* Ga3P2As (P3m1), (11-20) facet, 3.9 Å film: DFT-PBE calculated VBM–CBM gap 1.81 eV
* Rb3BrI2 (P4/mmm): DFT-PBEsol calculated VBM–CBM gap 3.32 eV
* Ga3PSb2 (Imm2): DFT-r2SCAN calculated VBM–CBM gap 0.49 eV
* LiMgAs (P4/nmm), (100) facet, 11.8 Å film: DFT-PBE calculated VBM–CBM gap 0.00 eV
* BaSrRh4Ge4 (C2/m): DFT-PBE calculated VBM–CBM gap 0.00 eV
* InGaS3 (C2/m), (001) facet, 7.0 Å film: HSE06@PBE (remark: doubtful: a label or description may not fit the structure that was computed) calculated VBM–CBM gap 2.57 eV [measured: bulk InGaS3 (P61): band gap 2.73 eV (imaging spectroscopic ellipsometry)]
* RuNiAl3 (I4mm), (110) facet, 8.7 Å film: DFT-r2SCAN calculated VBM–CBM gap 0.00 eV
* As2Se3 (C2/m): PW91 calculated VBM–CBM gap 0.48 eV [measured: As2Se3 (amorphous): optical gap 1.76 eV (298 K, Tauc gap)]
* Janus SnSSe, 2D form, 3 layers: r2SCAN+rVV10 calculated VBM–CBM gap 0.91 eV [measured: SnSSe (alloy, P-3m1): band gap 1.59 eV (nanostructure, diffuse reflectance)]
* PbSiCl6 (C2): HSE06@PBE calculated VBM–CBM gap 4.42 eV
* WMoS2Se2 (Pm): GLLB-SC calculated VBM–CBM gap 1.45 eV [measured: WMoS2Se2 (alloy, P63/mmc): optical gap 1.74 eV (nanostructure, UV-Vis absorbance)]
* Li2HOI (Pnma): DFT-HSE06 calculated VBM–CBM gap 5.40 eV